Computed values

- fcc Ir (space group Fm-3m), +3.6% uniaxial strain along [001]: AM05 DOS within ~0.2 eV of E_F 0.936 states/eV per atom, average v_F 7.772 10⁵ m/s, direction-averaged Drude plasma frequency 10.51 eV, in-plane Drude plasma frequency 10.43 eV, Drude plasma frequency for light polarized along c 10.68 eV, ⟨ρλ⟩ (orientational average) 3.722 10⁻¹⁶ Ω m²; vs measured: Ir (Fm-3m): product of resistivity and mean free path 3.8 10⁻¹⁶ Ω m² (film, 295 K, by Fuchs' model, Fuchs-Sondheimer fit of resistivity against thickness)
- RuCuAl (space group F-43m): PET-OMAD-S (machine-learned potential) formation energy per atom 0.25 eV atom⁻¹